Formula, Symmetry, System, Theory, Remark, Result, expt.
InCuHfSe3, Cmcm, "neutral Cu-on-Hf antisite, 36-atom cell", DFT-r2SCAN, -, average outward relaxation of the first-neighbor shell around the defect 0.001 Å; maximum displacement of a host atom from its unrelaxed position 0.514 Å, -
HgNaCsF6(11-20), No. 149, 8.9 Å thick film, vdW-DF3-opt2, doubtful: it includes the strain energy of another functional's geometry, γ_surf 0.27 J/m^2, -
Ga5CoRh4(110), No. 123, 6.3 Å thick film, DFT-r2SCAN, -, net magnetic moment μ 0.09 μB per atom, -
Nb4N5(110), No. 87, 19.3 Å thick film, MS-PBEl, -, density of states within about 0.2 eV of the Fermi energy 0.199 states/eV per atom, -
ordered Sn0.5Ge0.5Te(010), No. 8, 8.6 Å thick film, DFT-PBEsol, -, E_vac − E_VBM 4.51 eV, -
wurtzstannite copper cadmium germanium sulfide, -, -, DD-r2SCANH+SOC, "doubtful: differences from other cells or methods may come from unequal k-meshes, smearings or other settings", calculated largest gap near E_F 1.778 eV; calculated energy separation between the highest filled and lowest empty states 1.778 eV, "band gap 2.05 eV (orthorhombic wurtzite-like, quoted from earlier experiment)"
Sn2RbKSO2, No. 12, -, TASK, -, electron band mass 0.22 m₀, -
MgCdS2, Pna21, "(100) surface, 3.5 Å film", DFT (LDA), doubtful: it includes the strain energy of another functional's geometry, γ_surf 0.46 J/m^2, -
MoFeO4Cl, No. 129, "two-dimensional crystal, layer count 1", PBEsol+SOC, not the ground state, CBM depth below vacuum 6.80 eV, -
Cu4Ba3Sb4, No. 12, -, DFT-PBEsol, -, compression modulus 55 GPa, -
GaAlYLa, No. 119, -, DFT-HSE06, -, calculated VBM–CBM gap 0.00 eV, -
Sr2Pt2Sn, C2/c, -, DFT-PBEsol, -, formation energy -0.87 eV/atom, -
RuIr4, I4/m, "(110) surface, 4.3 Å film", optB88-vdW, doubtful: it includes the strain energy of another functional's geometry, γ_surf 3.49 J/m^2, -
NiSr2O3Cl, -, "(100) surface slab, approximately 8 Å thick, with Mn on the outermost Ni sites", DFT-PBEsol, -, CBM depth below vacuum 3.75 eV, -
Pt3LaSb, No. 107, "neutral Sb interstitial (Sb(i)), supercell of 25 atoms", optPBE-vdW, -, density of states within about 0.4 eV of the Fermi energy 0.480 states/eV per atom, -
InAs (indium arsenide), No. 136, "(001) surface plane, 6.5 Å thick film", rSCAN, -, E_vac − E_VBM 5.12 eV, InAs (F-43m): ionisation energy 5.31 eV (photothreshold)